DFT results

When the (100) surface of Pb4S3Se (space group Pmmn) (10.5 Å film) is calculated with DFT-r2SCAN, the surface energy γ is 0.52 J m-2. When Hf1 Sb1 Ti2 (space group Cmcm) is calculated with SevenNet-0 (machine-learned potential), the formation energy is -0.44 eV/atom. When substitutional Pb on the Al site (Pb_Al) in Ag1 Al1 Hf1 Pd1 (space group F-43m) (sublattice concentration 1/8) is calculated with r2SCAN+SOC (remark: doubtful: it includes the strain energy of another functional's geometry), the substitution energy E_sub is 1.20 eV. When Sr substituting for V in B2 VRu (space group Pm-3m) (1 in 16) is calculated with DFT-r2SCAN, the density of states within about 0.4 eV of the Fermi energy is 1.285 states/eV per atom. We ran DFT (LDA) on a neutral Ga-on-Mg antisite defect (Ga_Mg) (12-fold site) in Cu1 Ga1 Mg4 (space group C2/c) (24-atom simulation cell, with respect to the elemental phases) (remark: doubtful: it includes the strain energy of another functional's geometry) and found that its formation enthalpy is -0.09 eV. We ran DFT (LDA) on a two-dimensional crystal of ordered InSe0.75S0.25 (space group Pm) (2L) (remark: doubtful) and found that its electron affinity is 4.80 eV. We ran DFT-PBEsol on a neutral missing Se atom (v_Se) (next to 1 Al, 2 Cr and 1 Zn) in Al1 Cr3 Se8 Zn2 (space group R-3m) (28 atoms/cell) (remark: doubtful: the moment doesn't fit the electron count, so bands are partly filled on this k-mesh) and found that its total spin moment m_s of the cell is 19.46 μB and its maximum local spin moment is 3.180 μB. When the (001) surface of B1 Ni2 Pd1 (space group Cmcm) (film thickness 6.6 Å) is calculated with DFT-r2SCAN, the mean nearest-neighbor separation is 2.075 Å, the distance between the top and bottom atomic planes of the slab is 5.555 Å and the minimum distance between any two atoms is 1.996 Å. When Al1 In3 Mn6 Sn2 Zr1 (space group P-6m2) is calculated with DFT-PBEsol, the density of states within about 0.4 eV of the Fermi energy is 0.937 states/eV per atom, the spin polarisation of the electronic states near the Fermi level is 0.40 %, the maximum local spin moment is 2.212 μB and the enthalpy of mixing ΔH_mix from the P-6m2 end members ZrMn6AlSn5 and ZrMn6AlIn5 is 27.26 meV per atom. When a sheet of MnGeS4 (space group C2/m) (2 layers) is calculated with DFT (LDA), the cleaving energy is 0.34 J m-2. When Ca3 Mg4 (space group I4/mmm) is calculated with DFT-r2SCAN, the lattice parameter along the a axis is 3.759 Å, the lattice constant c is 29.94 Å, the density ρ is 1.707 g/cc, the mean nearest-neighbor separation is 3.244 Å and the minimum distance between any two atoms is 3.082 Å. We ran DFT-HSE06 on the (11-20) surface of Bi2 Cs2 Hg1 Rb2 (space group R-3m) (film thickness 6.4 Å) and found that its ionisation energy is 2.38 eV. We ran AM05 on Ru1 Te6 V3 (space group R-3) (remark: not the ground state) and found that its density of states within about 0.4 eV of the Fermi energy is 0.910 states/eV per atom, its spin polarisation of the electronic states near the Fermi level is 55.07 % and its maximum local spin moment is 1.670 μB. When substitutional Bi on the Y site (Bi_Y) in Pd9 Te1 Y2 (space group P4/mmm) (sublattice concentration 1/4) is calculated with r2SCAN+SOC, the density of states within about 0.4 eV of the Fermi energy is 0.465 states/eV per atom. When ordered Hf0.5Zr0.5O2 (space group Pmn21) is calculated with rMS-RPBEl (remark: doubtful: it includes the strain energy of another functional's geometry), the formation energy is -3.22 eV/atom. When Hf4AuGeN2 (space group P-6m2) is calculated with DFT (LDA) (remark: doubtful: it includes the strain energy of another functional's geometry), the formation energy is -1.47 eV/atom. We ran DFT-HSE06 on the (10-10) surface of Pt1 Si1 Zr1 (space group P-62m) (film thickness 20.8 Å) and found that its calculated energy gap is 0.00 eV. When the (110) surface of WPt2Ge3 (space group Pmc21) (10.1 Å film) is calculated with HSE12s (remark: doubtful: it includes the strain energy of another functional's geometry), the surface energy γ is 1.71 J m-2. We ran DFT-PBEsol on P substituting for C in Zr3AlC2 MAX phase (space group P63/mmc) (1 in 12) and found that its substitution energy E_sub is -0.03 eV. When Al1 La2 Pd6 (space group P-3m1) is calculated with DFT-r2SCAN, the formation energy is -0.89 eV/atom. We ran DFT-PBEsol on the (100) surface of NiAgCu5 (space group I4mm) (5.3 Å film) and found that its WF is 4.53 eV. When the (110) surface of Cu4 Ni1 Pt5 (space group P4/mmm) (film thickness 5.8 Å) is calculated with DFT-HSE06 (remark: doubtful: it includes the strain energy of another functional's geometry), the surface energy γ is 1.81 J m-2. We ran PBEsol+SOC on FeMn2CoNi8 (space group P-31m) and found that its calculated energy gap is 0.00 eV. When the (11-20) surface of Ag1 P1 Sr1 (space group P63/mmc) (film thickness 8.7 Å) is calculated with DFT (LDA) (remark: doubtful: it includes the strain energy of another functional's geometry), the surface energy γ is 1.14 J m-2. We ran DFT-r2SCAN on the (111) surface of B1 Ca2 Rh6 (space group Fm-3m) (film thickness 18.7 Å) and found that its mean nearest-neighbor separation is 2.267 Å, its distance between the top and bottom atomic planes of the slab is 17.20 Å and its minimum distance between any two atoms is 2.072 Å. We ran PET-OMat-S (machine-learned potential) on the (10-10) surface of MnHfSb2 (space group P-3m1) (6.9 Å film) and found that its surface energy γ is 0.88 J m-2. We ran DD-r2SCANH on a neutral missing O atom (v_O) (site 2 of 2) in Cd2 Hf1 O6 Sn1 (space group R3) (30 atoms/cell) (remark: doubtful: a label or description may not fit the structure that was computed) and found that its calculated widest gap in the density of states around E_F is 3.014 eV and its calculated energy gap between occupied and unoccupied states is 3.014 eV. When the (001) surface of scheelite ErVO4 (film thickness 5.5 Å) is calculated with HISS, the maximum local spin moment is 2.960 μB. We ran DFT-r2SCAN on ordered W1.5Mo1.5CrN4 (space group P3m1) and found that its K_0 is 373 GPa. When the (001) surface of Ti1 V3 (space group Cmcm) (film thickness 8.4 Å) is calculated with DFT-HSE06, the density of states within about 0.2 eV of the Fermi energy is 0.879 states/eV per atom. When L21 Co2FeSi is calculated with DFT-PBEsol, the lattice parameter along the a axis is 5.550 Å. Experimentally, it has a = 5.66 Å (full-Heusler L2_1). We ran PET-OMat-S (machine-learned potential) on Sc3Zr (space group P4/mmm) and found that its volume is 24.1 A^3/atom.